Calculations on trigonal KEuPt<sub>2</sub>As<sub>2</sub> in P-3m1 with PET-OMat-S (machine-learned potential) yield an elastic constant C44 of 14.87 GPa.

Calculations on Ni6CSi2 in P-62m with PET-OMat-S (machine-learned potential) yield an elastic constant C44 of 132.2 GPa, a Poisson's ratio (Hill average) of 0.331, a longitudinal speed of sound in a polycrystal of 6.562 km/s, a transverse speed of sound in a polycrystal of 3.301 km/s and an elastic Debye temperature of 508.9 K.

Calculations on indium nitride (InN) with DFT-LDA yield an elastic constant C44 of 46.80 GPa, a Poisson's ratio (Hill average) of 0.326, a Vickers hardness (empirical estimate) of 7.980 GPa, a longitudinal speed of sound in a polycrystal of 5.433 km/s, a transverse speed of sound in a polycrystal of 2.758 km/s and an elastic Debye temperature of 369.9 K. As measured, it has a nanoindentation hardness of 8.8 GPa (295 K, nanoindentation on the basal faces) and a Debye temperature of 660 K (298 K). As measured, InN (P63mc) has a C44 of 55 GPa (film, grazing-incidence inelastic x-ray scattering).

With GGA-PBEsol, we obtain for Au in Fm-3m an elastic constant C44 of 37.70 GPa, a Poisson's ratio (Hill average) of 0.430, a longitudinal speed of sound in a polycrystal of 3.313 km/s, a transverse speed of sound in a polycrystal of 1.157 km/s and an elastic Debye temperature of 151.5 K. When it is measured, the C44 is 42.4 GPa (fcc, single crystal, 300 K), the Poisson's ratio is 0.44 (fcc), the longitudinal speed of sound is 3240 m/s, or 3.24 km/s (293 K, hard drawn), the transverse speed of sound is 1200 m/s, or 1.2 km/s (293 K, hard-drawn) and the Debye temperature is 165 K (low-temperature value).

With MACE-MPA-0 (machine-learned potential), we obtain for layered lithium cobalt oxide in R-3m an elastic constant C44 of 37.25 GPa, a Poisson's ratio (Hill average) of 0.313, a longitudinal speed of sound in a polycrystal of 6.914 km/s, a transverse speed of sound in a polycrystal of 3.606 km/s and an elastic Debye temperature of 588.5 K. When LiCoO2 (R-3m) is measured, the Poisson's ratio is 0.24 (pulse-echo ultrasound), the longitudinal speed of sound is 6.96 km/s (roughly, at 95% of full density, by pulse-echo ultrasound, on a textured polycrystal) and the transverse speed of sound is 4.088 km/s (polycrystal, 95% dense, ultrasonic pulse-echo).

Calculations on trigonal Ga<sub>3</sub>PAs<sub>2</sub> in P3m1 with PET-OMat-S (machine-learned potential) yield an elastic constant C44 of 35.97 GPa, a Poisson's ratio (Hill average) of 0.237, a Vickers hardness (empirical estimate) of 6.154 GPa, a longitudinal speed of sound in a polycrystal of 4.996 km/s, a transverse speed of sound in a polycrystal of 2.935 km/s and an elastic Debye temperature of 341.5 K.

Calculations on tetragonal Sc<sub>2</sub>YN<sub>3</sub> in I4/mmm with PET-OMat-S (machine-learned potential) yield an elastic constant C44 of 138.7 GPa.

With GGA-PBE, we obtain for wurtzite GaSb in P63mc (remark: doubtful) an elastic constant C44 of 22.87 GPa, a Poisson's ratio (Hill average) of 0.257, a Vickers hardness (empirical estimate) of 4.038 GPa, a longitudinal speed of sound in a polycrystal of 3.921 km/s, a transverse speed of sound in a polycrystal of 2.244 km/s and an elastic Debye temperature of 239.0 K. Measurements on GaSb (F-43m) find a Knoop hardness of 450 kgf/mm², or 4.41 GPa (300 K), a longitudinal speed of sound of 4.3 km/s, a transverse speed of sound of 2.52 km/s and a Debye temperature of 265 K. Measurements on GaSb (sphalerite, F-43m) find a Poisson's ratio of 0.3.

Calculations on wurtzite GaN in P63mc with GFN1-xTB (tight binding) yield an elastic constant C44 of 42.48 GPa, a Poisson's ratio (Hill average) of 0.270, a Vickers hardness (empirical estimate) of 7.989 GPa, a longitudinal speed of sound in a polycrystal of 5.597 km/s, a transverse speed of sound in a polycrystal of 3.140 km/s and an elastic Debye temperature of 443.0 K. Experimentally, it has a C44 of 105 GPa (wurtzite, single crystal, bulk), a Poisson's ratio of 0.255 (isotropic average of measured elastic constants), a microindentation hardness of 10.2 GPa (wurtzite), a longitudinal speed of sound of 7.799 km/s (single crystal, average of measured single-crystal elastic constants), a transverse speed of sound of 4.44 km/s (from the single-crystal elastic constants) and a Debye temperature of 600 K (wurtzite).

Calculations on rhombohedral RbLiNb<sub>2</sub>O<sub>6</sub> in R3 with MACE-MPA-0 (machine-learned potential) yield an elastic constant C44 of 6.58 GPa and a Poisson's ratio (Hill average) of 0.315.

With GGA-PBEsol, we obtain for γ′-tetracobalt nitride an elastic constant C44 of 88.16 GPa and a largest spin moment on one atom of 1.902 μB. In the lab, Co4N (Pm-3m) shows an ordered moment of 1.75 μB (film, for Co, 17 K, polarised neutron reflectivity at 0.5 T).

Calculations on tetragonal Hf<sub>2</sub>Pd in I4/mmm with GGA-PBEsol yield an elastic constant C44 of 79.91 GPa, a Poisson's ratio (Hill average) of 0.319, a longitudinal speed of sound in a polycrystal of 4.118 km/s, a transverse speed of sound in a polycrystal of 2.123 km/s and an elastic Debye temperature of 266.6 K.

Calculations on tetragonal FePtNi<sub>6</sub> in P4/mmm with SevenNet-l3i5 (machine-learned potential) yield an elastic constant C44 of 111.4 GPa.

With PET-OMat-S (machine-learned potential), we obtain for trigonal SnSi<sub>5</sub> in P3m1 (on the lattice of GeSi5) an elastic constant C44 of 40.81 GPa, a Poisson's ratio (Hill average) of 0.301, a longitudinal speed of sound in a polycrystal of 6.941 km/s, a transverse speed of sound in a polycrystal of 3.704 km/s and an elastic Debye temperature of 447.3 K.

Calculations on tetragonal Zr<sub>2</sub>V<sub>2</sub>GeSi in P4mm with SevenNet-l3i5 (machine-learned potential) yield an elastic constant C44 of 55.54 GPa.

With PET-OMAD-S (machine-learned potential), we obtain for W3ZrGeSi7 in I4mm an elastic constant C44 of 149.9 GPa.

With MACE-MPA-0 (machine-learned potential), we obtain for Ta3Ni3Ge2Si in P-6 an elastic constant C44 of 134.7 GPa.

With MACE-MPA-0 (machine-learned potential), we obtain for trigonal Y<sub>2</sub>PTe<sub>2</sub>O in P-3m1 an elastic constant C44 of 46.92 GPa, a Poisson's ratio (Hill average) of 0.308, a longitudinal speed of sound in a polycrystal of 4.403 km/s, a transverse speed of sound in a polycrystal of 2.321 km/s and an elastic Debye temperature of 277.1 K.

Calculations on GaVC2 in R3m with PET-OMat-S (machine-learned potential) yield an elastic constant C44 of 37.50 GPa, a Poisson's ratio (Hill average) of 0.356, a longitudinal speed of sound in a polycrystal of 6.715 km/s, a transverse speed of sound in a polycrystal of 3.177 km/s and an elastic Debye temperature of 461.6 K.

With MACE-MPA-0 (machine-learned potential), we obtain for trigonal ordered HgS<sub>0.75</sub>Se<sub>0.25</sub> in P3m1 an elastic constant C44 of 11.64 GPa.

Calculations on hexagonal lithium antimonide in P6<sub>3</sub>/mmc with PET-OMat-S (machine-learned potential) yield an elastic constant C44 of 16.04 GPa.

Calculations on NbTiN2 in P4/mmm with MACE-MPA-0 (machine-learned potential) yield an elastic constant C44 of 63.54 GPa, a Poisson's ratio (Hill average) of 0.325, a longitudinal speed of sound in a polycrystal of 7.922 km/s, a transverse speed of sound in a polycrystal of 4.038 km/s and an elastic Debye temperature of 619.5 K.

Calculations on Cd2AsBr in P3m1 with optB88-vdW yield an elastic constant C44 of 3.84 GPa, a Poisson's ratio (Hill average) of 0.391, a longitudinal speed of sound in a polycrystal of 2.732 km/s, a transverse speed of sound in a polycrystal of 1.155 km/s and an elastic Debye temperature of 121.7 K.

With PET-OMat-S (machine-learned potential), we obtain for hexagonal Hf<sub>6</sub>AlBSb in P-6 an elastic constant C44 of 89.14 GPa.